With HSE, we obtain for AuNa2As in No. 63 a theoretical energy gap of 0.79 eV.
Calculations on K2GeSe3 in No. 2 with HSE yield a theoretical smallest direct band-gap energy E_g,dir of 2.84 eV, a density of 3.25 g/cm3 and an E_compound − E_competing phases of -28 meV atom⁻¹. Experiment gives it a density of 3.48 g/cm³ (triclinic, directly measured density).
Calculations on infinite-layer FeSrO2 in No. 123 with r2SCAN+U+rVV10 yield a volume of 13.7 Å³ per atom. Experiment gives it a volume of 13.84 Å³/atom (diffraction).
Calculations on CrLi2F6 in No. 14 with a test of r2SCAN+U's magnetic order (no splitting calculated) yield a mean altermagnetic spin-splitting energy calculated with the HSE06 hybrid functional of 0.000 eV.
With r2SCAN+U, we obtain for Fe2Sr3O5 in No. 71 a volume of 14.6 Å³ per atom.
Calculations on Be2CuBS4 in No. 31 with GGA-PBE yield a net spin moment of 0.00 μ_B/atom.
With GGA-PBE, we obtain for ZnPtTb in No. 62 a volume of 19.9 Å³ per atom.
With r²SCAN, we obtain for TiVCr2C4 in P-3m1 a formation energy from the elements of -0.29 eV atom⁻¹.
With r2SCAN+rVV10, we obtain for In2YbSe4 in No. 66 a formation energy from the elements of -1.10 eV atom⁻¹.
Calculations on Ag2Ti2Mg in No. 139 with r²SCAN yield a density of 6.39 g/cm3, an E_compound − E_competing phases of 19 meV atom⁻¹, a cohesive energy per atom of 3.46 eV atom⁻¹ and a D(E_F) of 0.37 per eV per atom.
Calculations on Ta3NaBS4 in No. 6 (spin-restricted) with r²SCAN yield a formation energy from the elements of -1.24 eV atom⁻¹.
With r²SCAN, we obtain for SnLuLi in No. 186 a bulk elastic modulus of 60 GPa.
With r2SCAN+rVV10, we obtain for Ga2EuSe4 in No. 66 a volume of 25.9 Å³ per atom. Experimentally, Ga2EuSe4 (Fddd) has a volume of 26.18 Å³/atom (diffraction).
With r²SCAN, we obtain for NaFe2P2 in I4/mmm a net spin moment of 0.00 μ_B/atom.
With r²SCAN, we obtain for ZrInKS4 in No. 11 a volume of 27.0 Å³ per atom.
Calculations on 1T-SnS2 with HSE yield a theoretical smallest direct band-gap energy E_g,dir of 2.74 eV. Measurements on SnS2 (P-3m1) find a smallest direct gap of 2.88 eV (CdI2 type, single crystal, forbidden direct transitions, optical absorption).
With r2SCAN+rVV10, we obtain for Cr2S2BrCl in No. 156 a maximum local magnetic moment of 2.81 μ_B, a J_s of 0.57 T and an energy of the lowest non-ferromagnetic order relative to the ferromagnetic state of 0.0 meV per magnetic atom.
Calculations on W3VC3 in No. 186 (spin-restricted) with r²SCAN yield a density of 13.95 g/cm3, a cohesive energy per atom of 7.49 eV atom⁻¹ and a D(E_F) of 0.31 per eV per atom.
With LDA, we obtain for Fe2TiGa in Fm-3m (compare: mixture) a volume in the local-density approximation of 11.52 Å³ per atom, a formation energy in the local density approximation of -0.423 eV atom⁻¹ and a highest LDA on-site magnetic moment of 0.51 μ_B. Measurements on it find a volume of 12.54 Å³/atom (diffraction).
Calculations on PtGe2 in No. 225 with r²SCAN yield a formation energy from the elements of -0.27 eV atom⁻¹.
Calculations on TaBiO4 in No. 88 with HSE06+D3 yield a net spin moment of 0.00 μ_B/atom.
Calculations on Fe2VO4 in Imma with r²SCAN yield a maximum local magnetic moment of 3.62 μ_B, a J_s of 0.32 T and an abs((N_↑ − N_↓)/(N_↑ + N_↓)) at E_F of 10 %. In experiments on Fe2VO4 (spinel, Fd-3m), the saturation moment per atom is 0.103 μB (4.2 K, at 11 kG, vibrating coil magnetometer).
Calculations on S5Cl6O4 in No. 5 with r2SCAN+D4 yield a net spin moment of 0.00 μ_B/atom.
With HSE, we obtain for Bi3BaO5Cl in No. 8 a theoretical energy gap of 1.93 eV.